{"formula": "K6Fe2O5", "sg": "Cm, #8", "case": "uniaxially strained by +1.6% along [001]", "xc": "PBEsol+U", "net magnetic moment [μB per atom]": 0.00}
{"formula": "Nb2V3Mo", "sg": "R-3m, #166", "case": "-2% (0001) biaxial strain", "xc": "r2SCAN+SOC", "volume [Å³ per atom]": 15.3}
{"formula": "Mg2GdLi", "sg": "I4/mmm, #139", "case": "using the Mg2GdAg cell parameters", "xc": "HSEsol", "density of states within about 0.4 eV of the Fermi level [states/eV per atom]": 0.510, "largest spin moment on one atom [μB]": 7.492}
{"formula": "IrPt3Cu2Al3", "sg": "Pmm2, #25", "xc": "vdW-DF", "remark": "doubtful: it includes the strain energy of another functional's geometry", "formation energy [eV per atom]": -0.23}
{"formula": "tetragonal WO3", "sg": "P4/nmm, #129", "xc": "hybrid DFT (HSE06)", "calculated band gap [eV]": 1.72, "experimental value": "WO3 (monoclinic): band gap = 2.6 eV (approximate value)"}
{"formula": "Ti3Si", "sg": "Fm-3m", "xc": "LDA (VWN)", "mean Fermi velocity [10⁵ m/s]": 1.692}
{"formula": "V6Cu3Ag", "sg": "Amm2", "case": "-2% biaxial strain in the (100) plane", "xc": "DFT (r2SCAN)", "calculated band gap [eV]": 0.00}
{"formula": "CH3F2NOS", "sg": "P-1", "case": "-2% biaxial strain in the (100) plane", "xc": "r2SCAN+D3(BJ)", "volume [Å³ per atom]": 10.9}
{"formula": "EuNi2Ga", "sg": "P63/mmc, #194", "xc": "hybrid DFT (HSE06)", "volume [Å³ per atom]": 18.9}
{"formula": "MgSnBr6", "sg": "P312", "xc": "hybrid DFT (HSE06)", "bulk modulus [GPa]": 28}
{"formula": "Bi3O4Br", "sg": "P4/mmm", "xc": "hybrid DFT (HSE06)", "volume [Å³ per atom]": 18.1, "experimental value": "Bi3O4Br (Pnna): volume = 19.23 Å³/atom (diffraction)"}
{"formula": "Ti2SiGeO8", "sg": "Pmma", "xc": "N12", "mean electron effective mass [electron masses]": 0.85}
{"formula": "Li2Cd2PSb", "sg": "R3m, #160", "xc": "DFT (PBEsol)", "volume [Å³ per atom]": 21.3}
{"formula": "Li2Cu2CrTe4", "sg": "C2/m, #12", "xc": "PET-OMat-S (machine-learned potential)", "volume [Å³ per atom]": 22.2}
{"formula": "Pd5Cu3", "sg": "I4mm, #107", "xc": "PET-MAD-S 1.6 (machine-learned potential)", "elastic constant C44 [GPa]": 81.25, "Poisson's ratio (Hill average)": 0.343, "longitudinal speed of sound in a polycrystal [km/s]": 4.611, "transverse speed of sound in a polycrystal [km/s]": 2.257, "elastic Debye temperature [K]": 315.3}
{"formula": "ScGe2", "sg": "Cmcm, #63", "xc": "DFT (r2SCAN)", "lattice constant a [Å]": 3.860, "lattice constant b [Å]": 15.08, "lattice constant c [Å]": 3.789, "density [g/cm³]": 5.727, "mean distance to the nearest neighbour [Å]": 2.678, "shortest distance from Sc to its first shell of neighbours [Å]": 2.797}